Simulation summary

With HSE06@PBE, we obtain for trigonal ordered AlTe₀.₂₅Se₀.₂₅S₀.₅ (P3m1, No. 156) (at a pressure of 1.5 GPa) a computed smallest direct gap of 1.985 eV. With r2SCAN+rVV10, we obtain for orthorhombic NaPAsI (Pmm2, No. 25) (keeping the AgPAsI lattice) a density of states within about 0.2 eV of the Fermi level of 0.270 states/eV per atom and a mean Fermi velocity of 7.717 10⁵ m/s. Calculations on tetragonal ordered Ge₀.₅Si₀.₅C (P4̄m2, No. 115) (biaxially strained by -2.25% in the (001) plane) with PBE yield a computed band gap of 1.28 eV. With SevenNet-l3i5 (machine-learned potential), we obtain for monoclinic yttrium orthoniobate (P2₁, No. 4) an energy of formation of -2.99 eV per atom. Calculations on cubic Hf₃GeO₈ (P4̄3m, No. 215) with mBJ yield a computed band gap of 6.15 eV. With PBE, we obtain for thortveitite-type cadmium diarsenate (C2/m, No. 12) (biaxially strained by +0.75% in the (001) plane) a longest distance from O to its first shell of neighbours of 1.766 Å and a strain normal to the (001) plane of -0.918 %. With PBEsol, we obtain for ω-hafnium metal a density of states within about 0.2 eV of the Fermi level of 0.804 states/eV per atom and a mean Fermi velocity of 3.544 10⁵ m/s. Calculations on orthorhombic titanium nickel germanide (TiNiGe₂) (Pmn2₁, No. 31) (uniaxial [100] strain of -2.25%, laterally clamped) with SevenNet-0 (machine-learned potential) (remark: doubtful: it relaxed to a cell whose proportions differ from the given one's by over 8%) yield an energy relative to the unstrained cell of 5.433 meV/atom and a uniaxial stress, positive in tension of -5.399 GPa. With revPBE, we obtain for cubic indium metal (Fm3̄m, No. 225) a bulk modulus of 31 GPa. In the lab, In (fct, I4/mmm) shows a bulk modulus of 41.1 GPa. With PET-OMat-S (machine-learned potential), we obtain for frohbergite (iron ditelluride) (-3% strain applied along the [010] axis) a volume of 20.9 Å³ per atom. In the lab, unstrained FeTe2 (Pnnm) shows a volume of 21.44 Å³/atom (diffraction). With PBEsol, we obtain for orthorhombic hafnium niobium carbide (HfNb₃C₄) (Pmmn, No. 59) a volume of 11.3 Å³ per atom. Calculations on cubic ordered Cd₀.₂₅Zn₀.₇₅O (P4̄3m, No. 215) with PBEsol yield a shear modulus (Hill average) of 31.39 GPa, a Young's modulus (Hill average) of 87.34 GPa, an elastic constant C11 of 155.4 GPa, an elastic constant C12 of 123.2 GPa and an elastic constant C44 of 48.99 GPa. With MACE-MPA-0 (machine-learned potential), we obtain for tetragonal barium strontium ruthenium oxide (BaSr₂Ru₃O₉) (P4/mmm, No. 123) (biaxially strained by +0.5% in the (100) plane) an energy relative to the unstrained cell of 0.406 meV/atom and a mean in-plane stress, positive in tension of 1.010 GPa. With HSEsol, we obtain for monoclinic tantalum niobium vanadium oxide (Ta₂NbVO₁₀) (Pm, No. 6) a computed band gap of 2.82 eV. Calculations on trigonal Pt₂CuAl₂ intermetallic (P3m1, No. 156) with PBE yield a density of states within about 0.2 eV of the Fermi level of 0.455 states/eV per atom. With HSE06, we obtain for tetragonal yttrium scandium nitride (YSc₂N₃) (P4/mmm, No. 123) a computed smallest direct gap of 0.900 eV. With LDA, we obtain for CaCl2-type platinum(IV) oxide (remark: doubtful: it includes the strain energy of another functional's geometry) an energy of formation of -0.85 eV per atom. Experiment gives PtO2 (phase not stated) a formation enthalpy of -133.3 kJ/mol. Calculations on hexagonal CoPd intermetallic (P6̄m2, No. 187) (-0.75% strain applied along the [0001] axis) with PBEsol yield a density of states within about 0.2 eV of the Fermi level of 1.021 states/eV per atom, a mean Fermi velocity of 3.329 10⁵ m/s, a spin polarisation near the Fermi level of -73.52 %, a largest spin moment on one atom of 1.917 μB, an energy relative to the unstrained cell of 0.703 meV/atom and a uniaxial stress, positive in tension of -2.380 GPa. In the lab, unstrained Co0.5Pd0.5 (alloy, Fm-3m) shows an ordered moment of 1.97 μB (for Co, magnetic diffuse neutron scattering). With WC, we obtain for FeNi3Si2 (P-3m1) a computed band gap of 0.00 eV. With PBEsol, we obtain for orthorhombic magnesium iron fluoride (MgFeF₄) (Cmmm, No. 65) (-0.75% strain applied along the [001] axis) a net moment of 0.67 μB per atom. Calculations on cubic spinel cadmium indium oxide (keeping the ZnIn₂O₄ lattice) with PBE yield a bulk modulus of 190 GPa. Calculations on monoclinic ordered In₀.₃₇₅Ga₀.₅Al₀.₁₂₅P (Pm, No. 6) with PBE+D3 yield a hole mass (harmonic mean over directions) of 0.180 m_e. With Tersoff (force field), we obtain for rhombohedral ordered Ge₀.₂Si₀.₈ (R3m, No. 160) (biaxially strained by +2% in the (101̄0) plane) an energy relative to the unstrained cell of 9.302 meV/atom and a mean in-plane stress, positive in tension of 3.551 GPa. Calculations on orthorhombic hafnium nickel silicide (HfNiSi₂) (Pmma, No. 51) (at a pressure of 12 GPa) with PBE yield a longest distance from Si to its first shell of neighbours of 2.700 Å and a change in volume of -7.571 %. Calculations on Hf3FeNi6 (P-1) with PBE yield a volume of 13.5 Å³ per atom. With SevenNet-l3i5 (machine-learned potential), we obtain for cubic ordered BaTi₀.₅Hf₀.₅O₃ (Fm3̄m, No. 225) a volume of 14.0 Å³ per atom. With PBEsol, we obtain for trigonal manganese zinc selenide (MnZnSe₂) (P3m1, No. 156) ((112̄0)-plane biaxial strain: -2.4%, cell clamped out of plane) a largest spin moment on one atom of 4.147 μB, an energy relative to the unstrained cell of 13.11 meV/atom and a mean in-plane stress, positive in tension of -3.622 GPa. With PBEsol, we obtain for Ga2AlPAs2 (Cm) a hole mass (harmonic mean over directions) of 0.176 m_e. With Stillinger-Weber (force field), we obtain for orthorhombic ordered CdSe₀.₂₅Te₀.₇₅ (Pmm2, No. 25) (biaxially strained by -3% in the (100) plane) an energy relative to the unstrained cell of 15.10 meV/atom and a mean in-plane stress, positive in tension of -2.535 GPa. With PBE, we obtain for monoclinic ordered Sn₀.₅Si₀.₅O₂ (C2, No. 5) (+2% strain applied along the [100] axis) a longest distance from Si to its first shell of neighbours of 1.642 Å and a mean transverse strain of -0.130 %. Calculations on L10 NiFe with PW91 yield a density of states within about 0.2 eV of the Fermi level of 0.619 states/eV per atom, a mean Fermi velocity of 4.889 10⁵ m/s, a spin polarisation near the Fermi level of -51.63 % and a largest spin moment on one atom of 2.731 μB. Experiment gives Fe0.5Ni0.5 (alloy, Fm-3m) an ordered moment of 2.54 μB (single crystal, for Fe, 300 K, disordered, neutron scattering). With PET-MAD-S 1.6 (machine-learned potential), we obtain for C11b moly disilicide (+2.4% strain applied along the [001] axis) a volume of 13.5 Å³ per atom. Experiment gives unstrained MoSi2 (I4/mmm) a volume of 13.42 Å³/atom (diffraction).